First-principles data

Task: estimate the DFT-PBE result for tetragonal AlLa2O6Y [No. 123].
Answer: volume 14 Å^3/atom

Q: What does DFT-PBE give for beta-silicon nitride [No. 176] (started as P63)?
A: The volume is 11 Å^3/atom.
Experimentally, it has a volume of 10.39 Å³/atom (150 K, diffraction).